Calculated properties

| Crystal | Space group | System | experimental value | Theory | Remark | Result |
|---|---|---|---|---|---|---|
| Au6Fe2Ni | C2/m | - | - | DFT (PBEsol) | - | mean distance from the Ni site to its 12 nearest neighbours 2.726 Å |
| AgLa2Sm | I4/mmm | - | - | DFT (PBEsol) | not the ground state | density 7.446 g/cm³; mean distance to the nearest neighbour 3.293 Å; lattice constant a 5.271 Å; lattice constant c 17.21 Å; mean distance from the Sm site to its 4 nearest neighbours 3.175 Å |
| Pd12AuSn3 | P4/mmm | +2% uniaxial strain along [001] | - | PET-OMat-S (machine-learned potential) | - | energy relative to the unstrained cell 1.661 meV/atom; uniaxial stress, positive in tension 1.659 GPa |
| Bi2HfMgTi2 | I4mm | - | - | SevenNet-0 (machine-learned potential) | - | volume 23.3 Å³/atom |
| BS2SeY4 | P2/m | - | - | PET-MAD-S 1.6 (machine-learned potential) | - | energy relative to the Cmmm order 36.47 meV/atom |
| Hf5In3 | Cmmm | - | - | DFT (r2SCAN) | - | volume 21.6 Å³/atom |
| C10F8 | P21/c | at 1 GPa | - | DSH | - | calculated band gap 5.79 eV |
| Al2BCu4InS8 | C2 | ε_biax = -1% in the (001) plane | - | DFT (r2SCAN) | - | lattice constant a 7.347 Å; lattice constant b 10.24 Å; lattice constant c 7.516 Å; density 4.055 g/cm³; mean distance to the nearest neighbour 2.175 Å; shortest distance from Cu to its first shell of neighbours 2.258 Å |
| Al2Be8CoIr | P-4m2 | under uniaxial strain of +0.5% in the [100] direction | - | DFT (PBEsol) | doubtful | mean electron effective mass 0.38 m_e |
| Al4CO4 (aluminum tetraoxycarbide) | Cmc21 | +2.25% shear, axes [010] and [100] | - | DD-RSH-CAM | - | calculated band gap 6.53 eV |
| RuZn2Zr3 | I4/mmm | I4/mmm site ordering, fraction of unlike pairs = 67% | - | optB88-vdW | - | density of states within about 0.4 eV of the Fermi level 0.670 states/eV per atom |
| AuSr2Zn | P21/m | ε_biax = -0.75% in the (001) plane | - | DFT (PBEsol) | - | volume 29.1 Å³/atom |
| Br2O6Sb4Sr | I4/mmm | - | - | HSE06+D3(BJ) | - | volume 16.8 Å³/atom |
| Ga3Nb2Ti | Cmmm | - | - | DFT (PBEsol) | - | bulk modulus 152 GPa |
| AsCu3Se4 | P-43m | - | AsCu3Se4 (I-42m): formation enthalpy = -0.19 eV per atom (at 298 K, by electromotive force measurements) | DFT (LDA) | - | formation energy -0.12 eV/atom |
| ZrNbSe2Te2 | P-3m1 | - | - | r2SCAN+rVV10 | - | density 6.337 g/cm³; mean distance to the nearest neighbour 2.758 Å; lattice constant a 3.717 Å; lattice constant c 13.08 Å; mean distance from the Nb site to its 6 nearest neighbours 2.648 Å |
| LiLa2AgO2S2 | P-4m2 | - | - | vdW-DF-C09 | - | mean electron effective mass 0.40 m_e |
| Na2SeS | P63mc | +1.6% biaxial strain in the (10-10) plane, other dimensions held | - | DFT (r2SCAN) | - | mean electron effective mass 0.41 m_e |
| LaBiO3 | P-3m1 | - | - | rSCAN | - | hole mass (harmonic mean over directions) 1.866 m_e |
| CsLaO2 | R-3m | - | - | DFT (PBEsol) | - | hole mass (harmonic mean over directions) 1.070 m_e |
| Ba2SnGeO6 | P4/mmm | -1.2% biaxial strain in the (001) plane | - | rigid-ion Morse (force field) | - | volume 12.9 Å³/atom |
| As5Cu4U2 | I4/mmm | - | - | r2SCAN+SOC | - | net magnetic moment 0.34 μB/atom |
| BaGe (barium monogermanide) | P-1 | - | - | hybrid DFT (HSE06) | - | calculated band gap 0.00 eV |
| C3PTa4 | R-3m | - | - | hybrid DFT (HSE06) | - | density of states within about 0.2 eV of the Fermi level 0.309 states/eV per atom |